Calculated properties

| Crystal | Symmetry | Case | Method | Atomic volume [Å³/atom] | observed |
|---|---|---|---|---|---|
| rock-salt RbBr | Fm-3m | - | r²SCAN+rVV10 | 40.1 | volume = 40.65 Å³/atom (diffraction) |
| Tl6Cd2Br3Cl7 | Cm | - | r²SCAN+rVV10 | 28.9 | - |
| Sb2Te3 | Pmma | - | r²SCAN+D4 | 33.7 | Sb2Te3 (R-3m): volume = 31.97 Å³/atom (302 K, diffraction) |
| CdTe | Ima2 | - | r²SCAN+rVV10 | 39.0 | CdTe (F-43m): volume = 34.01 Å³/atom (diffraction) |
| AlLi3Sb2 | Cmce | - | r²SCAN+rVV10 | 22.4 | - |
| orthorhombic perovskite AlScO3 | - | - | r2SCAN | 9.3 | volume = 9.30 Å³/atom (283 K, diffraction) |
| GaAlSb2 | I-42d | - | HSE06 | 29.1 | - |
| Bi23Cu8CmO48 | C2 | - | r²SCAN+U | 15.0 | - |
| Hf4Ge2Si4SbTe | Amm2 | - | PBEsol | 18.1 | - |
| GaAcN2 | P4/nmm | - | r2SCAN | 14.8 | - |
| Ag2CuAsS4 | I-4 | - | r2SCAN | 21.0 | - |
| Ga4HgAs4S | R3m | - | HSE06 | 23.4 | - |
| W8Cu7PbO32 | C2 | - | r²SCAN+U | 11.2 | - |
| Ti5Cu2O11 | P-1 | NSP calculation | r²SCAN+U | 12.9 | - |
| Ba3SrSn2RuO10 | Cmmm | - | r2SCAN | 14.4 | - |
| FeCr7N16 | P-6m2 | - | r²SCANh | 7.8 | - |
| ordered Mg1.5Hg0.5OF2 | Cmcm | - | HSE06 | 14.7 | - |
| perovskite CaRhO3 | Pnma | - | r2SCAN | 11.3 | - |
| LiMgHf2B6 | P-3m1 | - | r2SCAN | 10.9 | - |
| YFe2Ga2B | P4/mmm | - | r2SCAN | 14.6 | - |
| FeAgO3 | Cmcm | - | r²SCAN+U | 12.0 | - |
| ordered Mg0.5Zn0.5Pd | I4/mmm | - | r2SCAN | 14.7 | - |
| Bi2Te3 | R-3m | - | HSE06+D3 | 32.4 | volume = 33.87 Å³/atom (diffraction) |
| RuSiAsP | Pmc2_1 | - | r2SCAN | 16.4 | - |
| AlPt2RhFe2 | P2/m | - | r2SCAN | 13.8 | - |
| Mg20Sb13 | P-1 | - | r²SCAN+rVV10 | 29.1 | - |
| W5Si6 | I4/mmm | - | r2SCAN | 13.9 | - |
| Nb2Ge | Pnma | - | PBEsol | 16.8 | - |
| AcO | R3m | - | r²SCAN+rVV10 | 23.0 | - |
| Zr19N20 | R3m | - | r2SCAN | 12.3 | - |
| FeVB6 | P6_3/mmc | - | r2SCAN | 8.3 | - |
| PtIr2Rb2Ge3 | Pmmn | - | r2SCAN | 26.3 | - |